DFT results

* Ti4CrN5 [R-3m], neutral missing Cr atom (v_Cr), calculated in a cell of 40 atoms: PBEsol mean outward shift of the defect site's first shell of neighbours 0.066 Å, largest shift of a host atom 0.087 Å
* ilmenite MgTiO3: rigid-ion Morse (force field) bulk modulus 165 GPa [experiment: bulk modulus 161 GPa (single crystal, high-pressure single-crystal X-ray diffraction)]
* VH4O2Cl2 [C2/m], Br substituting for Cl (Br_Cl), 1/10 substitution: r2SCAN (remark: not the ground state) substitution energy 0.49 eV
* layered hexagonal MgMoN2, Lu substituting for Mo (Lu_Mo), 1/8 substitution: mTASK (remark: doubtful) net spin moment of the cell 0.460 μB, largest spin moment on one atom 0.121 μB
* MgSc5Ir4 [P4/mmm], (110) face, 8.9 Å thick: HISS density of states within about 0.2 eV of the Fermi level 0.572 states/eV per atom
* K2ScRuO6 [Fm-3m]: PBEsol density of states within about 0.4 eV of the Fermi level 0.390 states/eV per atom
* CsVSe2 [C2/c]: PBEsol longitudinal speed of sound in a polycrystal 2.531 km/s, transverse speed of sound in a polycrystal 1.342 km/s, elastic Debye temperature 141.0 K
* NaBiZr2O6 [R3], N substituting for O (N_O) (4-fold site), 1/18 substitution: N12 substitution energy 5.26 eV